Computed values

compound  space group  theory  volume [Å³/atom]  measured
antifluorite Li2S  Fm-3m  PBE+D3(BJ)  14.8  volume 15.62 Å³/atom (diffraction)
ordered CoAgSi1.5Ge0.5  Pm  DFT (PBEsol)  14.1  -
ZrSnC2  P-4m2  PET-OMAD-S (machine-learned potential)  16.2  -
FeCoB2  I-4m2  MACE-MPA-0 (machine-learned potential)  7.8  -
gamma-ZrH  P42/mmc  DFT (PBE)  13.1  volume 13.01 Å³/atom (diffraction)
ordered K0.5Na0.5H  P4/mmm  DFT (PBE)  18.8  -
Ag4Te3  R-3m  PET-MAD-S 1.6 (machine-learned potential)  24.9  -
InAlO3  R32  RPBE+D3  10.9  -
Cs5RbO6  Imm2  PBE+D3(BJ)  25.8  -
ordered Zr0.5Ti0.5O2  Pmn2_1  DFT (PBEsol)  18.8  -
gamma-CuI  F-43m  PET-MAD-S 1.6 (machine-learned potential)  27.2  volume 29.08 Å³/atom (diffraction)
CaF2  Fm-3m  vdW-DF-cx  13.6  volume 13.50 Å³/atom (100 K, diffraction)
ZnZr2  Fmmm  PET-OMAD-S (machine-learned potential)  19.7  -
NbMoV2S8  Pmmm  SevenNet-l3i5 (machine-learned potential)  18.8  -
rhombohedral LaGaO3  -  SevenNet-0 (machine-learned potential)  12.2  volume 11.91 Å³/atom (diffraction)
AlPb  P4/mmm  LAK  26.3  -